Calculations on tetragonal InTlSeCl₆ (I4̄) with AM05 yield a computed VBM–CBM gap of 2.21 eV.

With HSE06, we obtain for triclinic GaAgCl₃Br (P1) a computed VBM–CBM gap of 4.58 eV.

With HSE06, we obtain for hexagonal barium zinc oxysulfide (P6₃mc) a computed VBM–CBM gap of 3.63 eV. Experiment gives BaZnOS (orthorhombic) a band gap of 3.9 eV.

With HSEsol, we obtain for monoclinic nickel tungsten oxide (P2/c) (remark: not the ground state) a computed VBM–CBM gap of 3.35 eV. As measured, NiWO4 (P2/c) has an optical gap of 3.0 eV (from a Tauc plot that assumes an indirect gap, at room temperature, by optical absorption, on a platelet of compacted powder).

Calculations on α-AgGaO2 (R-3m) (+4.5% shear strain between [1-100] and [11-20]) with AM05 yield a computed VBM–CBM gap of 0.65 eV. In experiments on unstrained AgGaO2 (R-3m), the optical gap is 2.4 eV (powder, optical onset).

With r2SCAN, we obtain for HfSn2 (I4/mmm) (on the lattice of NbSn2) a computed VBM–CBM gap of 0.00 eV.

With HSE06, we obtain for CdSb2PbO6 (R3) a computed VBM–CBM gap of 2.34 eV.

Calculations on Ca2Pd3Sn2 (R3m) with r2SCAN+D3(BJ) yield a computed VBM–CBM gap of 0.00 eV.

Calculations on tetragonal hafnium(IV) silicate (I4₁/amd) with RS-DDH yield a computed VBM–CBM gap of 8.02 eV. Experiment gives HfSiO4 (amorphous) a band gap of 6.0 eV.

Calculations on scheelite lanthanum orthoniobate (+3% uniaxial strain along [001]) with LDA yield a computed VBM–CBM gap of 4.13 eV. As measured, unstrained LaNbO4 (monoclinic fergusonite, C2/c) has a band gap of 4.35 eV (powder, UV-vis diffuse reflectance).

With HSE06, we obtain for trigonal ordered Sc₀.₅Al₀.₅N (P3m1) (-0.75% uniaxial strain along [11-20]) a computed VBM–CBM gap of 4.40 eV.

Calculations on Ir4As4Te3Se (R3) with GW (G0W0 from HSE06) yield a computed VBM–CBM gap of 1.46 eV.

Calculations on orthorhombic ordered Ga₀.₂₅Al₀.₇₅N (Amm2) (+2% uniaxial strain along [100]) with evGW0@PBEsol yield a computed VBM–CBM gap of 4.59 eV. Measurements on Ga0.25Al0.75N (alloy, wurtzite, P63mc) find a band gap of 5.25 eV (film, 300 K, deep-UV photoluminescence).

With HSE06, we obtain for cubic dicesium sulfide (Fm3̄m) a computed VBM–CBM gap of 2.87 eV.

Calculations on orthorhombic boron nitride (Fmm2) with DD-PBE0 yield a computed VBM–CBM gap of 5.50 eV. Experimentally, BN (h-BN, P63/mmc) has a band gap of 5.9 eV (approximate).

With HSE06, we obtain for tetragonal Sc₂CuLiSe₄ (I4̄2m) (+1.8% shear strain between [100] and [001]) a computed VBM–CBM gap of 2.63 eV.

Calculations on NaLi2Sb (Fm-3m) with r2SCAN+D4 yield a computed VBM–CBM gap of 1.20 eV.

With mBJ, we obtain for rhombohedral lutetium orthoaluminate (R32) (on the lattice of GaAlO3) a computed VBM–CBM gap of 6.53 eV.

Calculations on Rb2LuGaBr6 (R-3) with DD-r2SCANH yield a computed VBM–CBM gap of 5.45 eV.

With r2SCAN, we obtain for orthorhombic Nb₃Sc₄Se (Cmmm) a computed VBM–CBM gap of 0.00 eV.

Calculations on hexagonal PtIrLa (P6̄m2) (on the lattice of LaIrNi) with HSE06 yield a computed VBM–CBM gap of 0.00 eV.

Calculations on tetragonal CuTiZr (P4/mmm) with optB86b-vdW yield a computed VBM–CBM gap of 0.00 eV.

Calculations on orthorhombic InIr₂Zr (Pmmm) with HISS yield a computed VBM–CBM gap of 0.00 eV.

With BLYP, we obtain for hexagonal SnCrO₂ (P6₃/mmc) a computed VBM–CBM gap of 0.00 eV.

Calculations on rhombohedral ordered MgS₀.₅Se₀.₅ (R3̄m) (-1% biaxial strain in the (0001) plane) with TASK yield a computed VBM–CBM gap of 4.22 eV.

With r2SCAN, we obtain for A15 SnV₃ (Pm3̄n) (-1.5% uniaxial strain along [110]) a computed VBM–CBM gap of 0.00 eV. When unstrained SnV3 (A15, Pm-3n) is measured, the band gap is 0 eV (a metal, no gap).

Calculations on monoclinic ordered LiSn₀.₅Ge₀.₅Se₁.₅S₀.₅ (Cm) (+1.6% biaxial strain in the (100) plane, other dimensions held) with GLLB-SC yield a computed VBM–CBM gap of 2.57 eV.

With HSE06, we obtain for Cu2ZnSiS2Se2 (Fmm2) (-1% biaxial strain in the (001) plane) a computed VBM–CBM gap of 2.03 eV.

Calculations on rhombohedral ordered Mg₀.₇₅Hg₀.₂₅S₀.₅Se₀.₅ (R3m) with r2SCAN+D3(BJ) yield a computed VBM–CBM gap of 1.60 eV.

Calculations on cubic AlCu₂Ir (F4̄3m) with vdW-DF3-opt1 yield a computed VBM–CBM gap of 0.00 eV.

With HSE06, we obtain for W4CuAl5 (P4/mmm) a computed VBM–CBM gap of 0.00 eV.

With HSE06, we obtain for tetragonal germanium disulphide (I4̄2d) a computed VBM–CBM gap of 3.78 eV. In experiments on GeS2 (amorphous), the optical gap is 3.07 eV.